DFT results

Compound, Space group, Case, Functional, Remark, Result, lab value
Er₃NiAl₆, Cmcm, -, DFT (PBE), -, lattice constant a 4.434 Å; lattice constant b 14.85 Å; lattice constant c 12.15 Å, -
CaMgH₄, P2₁/m, "biaxial ε_∥ = -2.25%, (010) plane", DFT (PBE), -, lattice constant a 5.732 Å; lattice constant b 3.702 Å; lattice constant c 5.973 Å; density 1.822 g/cm³; mean distance to the nearest neighbour 1.994 Å; shortest distance from Mg to its first shell of neighbours 1.897 Å, -
InS, C2/m, at 1.5 GPa, PBE+D3(BJ), doubtful: a label or description may not fit the structure that was computed, lattice constant a 11.77 Å; lattice constant b 3.930 Å; lattice constant c 3.930 Å, -
ordered NbSe₁.₅Te₀.₅, P3m1, "biaxial ε_∥ = +2%, (0001) plane", PBE+D3(BJ), -, lattice constant a 3.541 Å; lattice constant c 12.33 Å; density 6.822 g/cm³; mean distance to the nearest neighbour 2.639 Å; shortest distance from Nb to its first shell of neighbours 2.595 Å; longest distance from Nb to its first shell of neighbours 2.798 Å, -
FeCo₃PtNi₃, P4̄m2, -, DFT (PBEsol), -, lattice constant a 3.574 Å; lattice constant c 6.975 Å; density 11.25 g/cm³; mean distance to the nearest neighbour 2.473 Å, -
ordered Mg₀.₂₅Zn₀.₇₅O, I4̄2m, -, DFT (PBEsol), -, lattice constant a 4.554 Å; lattice constant c 9.104 Å; density 5.004 g/cm³; mean distance to the nearest neighbour 1.969 Å; shortest distance from O to its first shell of neighbours 1.965 Å; longest distance from O to its first shell of neighbours 1.974 Å, -
CuCoGeO₄, Imma, -, PBE+U, -, lattice constant a 5.858 Å; lattice constant b 5.930 Å; lattice constant c 8.616 Å, -
BeReN₂, P6₃/mmc, -, DFT (r2SCAN), -, lattice constant a 2.744 Å; lattice constant c 10.16 Å; density 11.19 g/cm³; mean distance to the nearest neighbour 1.984 Å, -
WN₂, P6̄m2, -, DFT (PBEsol), -, lattice constant a 2.896 Å; lattice constant c 3.889 Å; density 12.45 g/cm³; mean distance to the nearest neighbour 1.634 Å; shortest distance from N to its first shell of neighbours 1.410 Å; longest distance from N to its first shell of neighbours 1.410 Å, WN2 (phase not stated): density 7.7 g/cm³ (298 K)
KLi₆BiO₆, R3̄m, -, DFT (PBE), -, lattice constant a 8.518 Å; lattice constant c 7.378 Å; density 4.144 g/cm³; mean distance to the nearest neighbour 2.058 Å; shortest distance from O to its first shell of neighbours 1.967 Å; longest distance from O to its first shell of neighbours 2.164 Å, "a = 8.416, c = 7.294 Å (experiment)"
SrTmMnO₄, Pbcn, -, PBE+U, -, lattice constant a 5.156 Å; lattice constant b 13.46 Å; lattice constant c 5.232 Å, -
Sn2CGe, Pmn21, at 1 GPa, DFT (PBEsol), -, lattice constant a 3.866 Å; lattice constant b 7.969 Å; lattice constant c 5.480 Å; density 6.335 g/cm³; mean distance to the nearest neighbour 2.291 Å; shortest distance from Ge to its first shell of neighbours 2.566 Å, -